Simulation summary

| formula | symmetry | system | theory | remark | result | observed |
|---|---|---|---|---|---|---|
| Ga$_3$As$_2$Sb | P3m1, trigonal | - | SCAN | - | E$_f$ -0.27 eV/atom | - |
| ZnC$_6$ | P6/mmm, hexagonal | - | DFT-LDA | - | V/N 13.9 Å³/atom | - |
| Sn$_4$Se$_3$S | Pm$\bar{3}$m, cubic | - | r²SCAN | - | bulk elastic modulus 57 GPa | - |
| CdPb$_5$Te$_6$ | C2/m, monoclinic | - | LAK | - | V/N 36.3 Å³/atom | - |
| cubic CdCsCl$_3$ | Pm$\bar{3}$m, cubic | under biaxial strain of +3% in the (001) plane | PBE0@PBE | - | calculated direct gap E$_g$,dir 4.316 eV | unstrained CdCsCl3 (P63/mmc): optical gap 4.75 eV (optical absorption) |
| Cu4In3ScO8 | P2/m | - | r²SCAN | doubtful | direction-averaged hole mass m$_h$ (harmonic mean) 2.985 m₀ | - |
| Ge$_3$Si$_{13}$ | Cm, monoclinic | under biaxial strain of +0.8% in the (001) plane | GGA-PBE | - | largest Ge–ligand distance in the first coordination shell 2.493 Å; (001) out-of-plane strain -0.470 % | - |
| TiCaN$_2$ | P$\bar{6}$m2, hexagonal | - | GGA-PBEsol | - | V/N 13.4 Å³/atom | TiCaN2 (Pmmn): volume 13.41 Å³/atom (293 K, diffraction) |
| rhombohedral Sb₂SSeTe | R3m | +1.5% (0001) biaxial strain | MACE-MPA-0+D3(BJ) (machine-learned potential) | - | lowest optical-branch frequency at the BZ center (negative for an imaginary mode) 57.61 cm⁻¹ | - |
| SnMgSiO$_5$ | Amm2, orthorhombic | [001] axis strained by +2.4%, remaining dimensions unchanged | rigid-ion Morse (force field) | - | total energy per atom referenced to zero strain 4.876 meV/atom; uniaxial stress (+ tensile, − compressive) 5.594 GPa | - |
| AlSrP | P4/nmm, tetragonal | at the lattice parameters of SrSnP | GGA-PBE | - | calculated energy band gap 0.00 eV | - |
| Ga$_2$In$_3$Sb$_5$ | Cm, monoclinic | -1.2% uniaxial strain parallel to [100] | PET-MAD-S 1.6+D3(BJ) (machine-learned potential) | - | total energy per atom referenced to zero strain 1.056 meV/atom; uniaxial stress (+ tensile, − compressive) -0.883 GPa | - |
| GaTlZnO$_4$ | R3m, rhombohedral | +1% uniaxial strain parallel to [11$\bar{2}$0] | GGA-PBE | doubtful | direction-averaged hole mass m$_h$ (harmonic mean) 0.517 m₀ | - |
| ZnMn$_5$O$_8$ | F$\bar{4}$3m, cubic | - | vdW-DF-C09 | - | net spin moment 0.24 Bohr magnetons per atom | - |
| PtZrAs$_2$Cl$_2$ | P2/m, monoclinic | under an applied pressure of 4.5 GPa | r2SCAN+D3(BJ) | - | V/N 20.1 Å³/atom | - |
| Ti$_3$HfN$_4$ | Cmmm, orthorhombic | - | GGA-PBE | - | N(E) within ~0.2 eV of E$_F$ 0.428 states/eV per atom | - |